Computed values

| formula | space group | system | theory | result | expt. |
|---|---|---|---|---|---|
| O4VW | P21/c, No. 14 | - | r2SCAN+U | formation energy per atom -2.31 eV per atom | - |
| BiHgNaSr | F-43m, No. 216 | temperature: 300, bands: hse06, carriers: holes, doping: 19 | strained cells' levels (r2SCAN, without spin-orbit coupling) | hole deformation potential 1.1 eV | - |
| Co4MnTiZn2 | P4/mmm, No. 123 | (2 1 0) face | DFT (PBEsol) | surface energy γ 2.65 J/m^2 | - |
| Ba2BiO12Ti4Tl | Amm2, No. 38 | - | r2SCAN meta-GGA | formation energy per atom -2.91 eV per atom | - |
| CaO | Cmcm | - | HSE06 hybrid DFT | net spin moment 0.00 μB/atom | - |
| cubic K3Sb | - | - | r2SCANh | atomic volume 37.6 Å^3/atom | volume = 38.29 Å³/atom (diffraction) |
| S3Sb4Se3 | P21/m, No. 11 | - | r2SCAN+rVV10 | atomic volume 26.4 Å^3/atom | - |
| Al2AuCuTe4 | I-42m, No. 121 | (1 0 3) face | r2SCAN meta-GGA | ionization potential (IP) 5.16 eV | - |